{"compound": "Sn2CsBr5", "space_group": "I4/mcm, no. 140", "method": "the RPA on formation and cohesion (on PBEsol's orbitals)", "remark": "from white Sn", "RPA formation energy [eV atom⁻¹]": -1.21}
{"compound": "ScTiRh2", "space_group": "I4/mmm", "method": "the RPA on formation and cohesion (on PBEsol's orbitals)", "remark": "from hcp Ti", "RPA formation energy [eV atom⁻¹]": -0.87}
{"compound": "Sr2Ge", "space_group": "Fm-3m", "method": "the RPA on formation and cohesion (on PBEsol's orbitals)", "RPA formation energy [eV atom⁻¹]": -0.57, "RPA cohesive energy [eV atom⁻¹]": 2.79}
{"compound": "zinc-blende boron arsenide", "method": "the RPA on formation and cohesion (on PBEsol's orbitals)", "remark": "from grey As", "RPA formation energy [eV atom⁻¹]": -0.16}
{"compound": "CsSrCl3", "space_group": "Imma", "method": "the RPA on formation and cohesion (on PBEsol's orbitals)", "RPA formation energy [eV atom⁻¹]": -2.60, "RPA cohesive energy [eV atom⁻¹]": 3.66}
{"compound": "GaCa2Li", "space_group": "Fm-3m, no. 225", "method": "the RPA on formation and cohesion (on PBEsol's orbitals)", "RPA formation energy [eV atom⁻¹]": -0.27, "RPA cohesive energy [eV atom⁻¹]": 2.05}
{"compound": "CuS2 (copper disulfide)", "space_group": "C2/m, no. 12", "method": "the RPA on formation and cohesion (on PBEsol's orbitals)", "RPA formation energy [eV atom⁻¹]": -0.13, "RPA cohesive energy [eV atom⁻¹]": 3.00}
{"compound": "SnLa3C", "space_group": "Pm-3m, no. 221", "method": "the RPA on formation and cohesion (on PBEsol's orbitals)", "remark": "from white Sn", "RPA formation energy [eV atom⁻¹]": -0.51}
{"compound": "Al2BeS4", "space_group": "I-42m, no. 121", "method": "the RPA on formation and cohesion (on PBEsol's orbitals)", "RPA formation energy [eV atom⁻¹]": -1.31, "RPA cohesive energy [eV atom⁻¹]": 4.22}
{"compound": "NaCl-type lanthanum arsenide", "experimental value": "formation enthalpy -73 kcal/mol (NaCl structure)", "method": "the RPA on formation and cohesion (on PBE's orbitals)", "RPA formation energy [eV atom⁻¹]": -1.66}
{"compound": "TiMgN2", "space_group": "R-3m, no. 166", "method": "the RPA on formation and cohesion (on PBE's orbitals)", "RPA formation energy [eV atom⁻¹]": -1.42, "RPA cohesive energy [eV atom⁻¹]": 5.28}
{"compound": "alpha-strontium disilicide", "experimental value": "SrSi2 (I41/amd): formation enthalpy -120.9 kJ/mol (298 K, Knudsen effusion mass spectrometry and weight loss)", "method": "the RPA on formation and cohesion (on PBEsol's orbitals)", "RPA formation energy [eV atom⁻¹]": -0.37, "RPA cohesive energy [eV atom⁻¹]": 3.77}
{"compound": "VBeCaN3", "space_group": "P21, no. 4", "method": "the RPA on formation and cohesion (on PBEsol's orbitals)", "RPA formation energy [eV atom⁻¹]": -1.04, "RPA cohesive energy [eV atom⁻¹]": 5.07}
{"compound": "OsBe2", "space_group": "P-62m", "method": "the RPA on formation and cohesion (on PBEsol's orbitals)", "RPA formation energy [eV atom⁻¹]": -0.29, "RPA cohesive energy [eV atom⁻¹]": 5.11}
{"compound": "CrV2Si", "space_group": "Ama2, no. 40", "method": "the RPA on formation and cohesion (on PBEsol's orbitals)", "RPA formation energy [eV atom⁻¹]": -0.43, "RPA cohesive energy [eV atom⁻¹]": 4.95}
{"compound": "Tl2Ba", "space_group": "P63/mmc, no. 194", "method": "the RPA on formation and cohesion (on PBEsol's orbitals)", "RPA formation energy [eV atom⁻¹]": -0.44, "RPA cohesive energy [eV atom⁻¹]": 2.46}
{"compound": "ScP2", "space_group": "P21/c, no. 14", "method": "the RPA on formation and cohesion (on PBEsol's orbitals)", "RPA formation energy [eV atom⁻¹]": -1.01, "RPA cohesive energy [eV atom⁻¹]": 4.47}
{"compound": "C14 ZrAl2", "space_group": "P63/mmc", "experimental value": "formation enthalpy -168.9 kJ/mol (C14 Laves, MgZn2 type (hP12), 298 K, solution calorimetry in liquid Al)", "method": "the RPA on formation and cohesion (on PBEsol's orbitals)", "remark": "from hcp Zr", "RPA formation energy [eV atom⁻¹]": -0.56}
{"compound": "SrNa4SI4", "space_group": "I4/mmm, no. 139", "method": "the RPA on formation and cohesion (on PBEsol's orbitals)", "RPA formation energy [eV atom⁻¹]": -1.65, "RPA cohesive energy [eV atom⁻¹]": 2.89}
{"compound": "SnCuPd2", "space_group": "P4/mmm, no. 123", "method": "the RPA on formation and cohesion (on PBEsol's orbitals)", "remark": "from white Sn", "RPA formation energy [eV atom⁻¹]": -0.45}
{"compound": "α-quartz-type boron phosphate", "method": "the RPA on formation and cohesion (on PBEsol's orbitals)", "RPA formation energy [eV atom⁻¹]": -2.39, "RPA cohesive energy [eV atom⁻¹]": 5.47}
{"compound": "CdBa2As2", "space_group": "Cmc21, no. 36", "method": "the RPA on formation and cohesion (on PBEsol's orbitals)", "remark": "from grey As", "RPA formation energy [eV atom⁻¹]": -1.09}
{"compound": "Sr3MgNb2O9 (strontium magnesium niobate)", "space_group": "P-3m1, no. 164", "method": "the RPA on formation and cohesion (on PBEsol's orbitals)", "RPA formation energy [eV atom⁻¹]": -3.13}
{"compound": "SnPtY", "space_group": "P-62m, no. 189", "method": "the RPA on formation and cohesion (on PBEsol's orbitals)", "remark": "from white Sn", "RPA formation energy [eV atom⁻¹]": -1.21}
{"compound": "Li2BaSn", "space_group": "Fm-3m", "method": "the RPA on formation and cohesion (on PBEsol's orbitals)", "remark": "from white Sn", "RPA formation energy [eV atom⁻¹]": -0.52}
{"compound": "AlSc2Si2", "space_group": "Immm, no. 71", "method": "the RPA on formation and cohesion (on PBEsol's orbitals)", "RPA formation energy [eV atom⁻¹]": -0.68, "RPA cohesive energy [eV atom⁻¹]": 4.51}
{"compound": "Pd2B", "space_group": "Pnnm, no. 58", "method": "the RPA on formation and cohesion (on PBEsol's orbitals)", "RPA formation energy [eV atom⁻¹]": -0.26, "RPA cohesive energy [eV atom⁻¹]": 4.45}
{"compound": "LiSi2N3", "space_group": "Cmc21, no. 36", "method": "the RPA on formation and cohesion (on PBEsol's orbitals)", "RPA formation energy [eV atom⁻¹]": -1.21, "RPA cohesive energy [eV atom⁻¹]": 5.32}
{"compound": "YAlO3 (yttrium orthoaluminate)", "space_group": "Pnma, no. 62", "experimental value": "formation enthalpy -1813.4 kJ/mol (perovskite, 298 K)", "method": "the RPA on formation and cohesion (on PBEsol's orbitals)", "RPA formation energy [eV atom⁻¹]": -3.65, "RPA cohesive energy [eV atom⁻¹]": 6.54}
{"compound": "Ru2NbAl", "space_group": "Fm-3m", "method": "the RPA on formation and cohesion (on PBEsol's orbitals)", "RPA formation energy [eV atom⁻¹]": -0.68}
{"compound": "B2 YCd", "space_group": "Pm-3m", "method": "the RPA on formation and cohesion (on PBEsol's orbitals)", "RPA formation energy [eV atom⁻¹]": -0.41, "RPA cohesive energy [eV atom⁻¹]": 2.88}
{"compound": "AlBe4C2N", "space_group": "P3m1, no. 156", "method": "the RPA on formation and cohesion (on PBEsol's orbitals)", "RPA formation energy [eV atom⁻¹]": -0.58, "RPA cohesive energy [eV atom⁻¹]": 4.92}